Computed values

* Sr2HfGeO6 in Fm-3m: DFT-PBE volume 12.8 Å³ per atom
* hafnia (HfO₂) in No. 29: MACE-MPA-0+D3(BJ) (machine-learned potential) volume 11.1 Å³ per atom [observed: HfO2 (P21/c): volume 11.53 Å³/atom (diffraction)]